{"formula": "Ni5Al3", "sg": "Im-3m", "xc": "DFT-LDA", "V/N [A^3/atom]": 11.0}
{"formula": "Mg3CdSe2Te2", "sg": "R3m", "xc": "r2SCAN meta-GGA", "V/N [A^3/atom]": 30.5}
{"formula": "CaPbMo2O8", "sg": "I-4", "xc": "r2SCAN meta-GGA", "V/N [A^3/atom]": 14.0}
{"formula": "TiSi4C5", "sg": "I-4", "case": "ε_biax = +2.4% in the (001) plane", "xc": "r2SCAN meta-GGA", "V/N [A^3/atom]": 11.2}
{"formula": "SrLaAg2Sb2", "sg": "P-3m1", "xc": "DFT (PBEsol)", "V/N [A^3/atom]": 26.7}
{"formula": "In4BSb5", "sg": "Imm2", "case": "ε_biax = +1% in the (001) plane", "xc": "PET-OMAD-S (machine-learned potential)", "V/N [A^3/atom]": 30.8}
{"formula": "chalcopyrite ZnSiP2", "xc": "PET-OMat-S (machine-learned potential)", "V/N [A^3/atom]": 19.3}
{"formula": "Mg2Cd2BeSe5", "sg": "Imm2", "xc": "HSE06 hybrid DFT", "V/N [A^3/atom]": 25.2}
{"formula": "Lu2Si2O7", "sg": "C2/m", "xc": "PBE0-1/3", "V/N [A^3/atom]": 12.5, "experiment": "volume = 12.51 Å³/atom (293 K, diffraction)"}
{"formula": "K2ScTlI6", "sg": "R3", "xc": "DFT (PBEsol)", "V/N [A^3/atom]": 43.0}
{"formula": "PdPt", "sg": "C2/m", "xc": "MS-PBEl", "V/N [A^3/atom]": 14.8}
{"formula": "Bi4S3O4", "sg": "Amm2", "xc": "SevenNet-l3i5 (machine-learned potential)", "V/N [A^3/atom]": 18.8}
{"formula": "GaAl3N2As2", "sg": "P3m1", "xc": "PET-OMat-S (machine-learned potential)", "V/N [A^3/atom]": 16.7}
{"formula": "BaCa3Sn2Bi2", "sg": "Fmmm", "xc": "DFT (PBEsol)", "V/N [A^3/atom]": 30.5}
{"formula": "BaSc2Zn2", "sg": "Cmmm", "xc": "HSE12s", "V/N [A^3/atom]": 27.8}
{"formula": "Sr2ZnAgP2", "sg": "P-6m2", "xc": "PET-OMat-S (machine-learned potential)", "V/N [A^3/atom]": 23.5}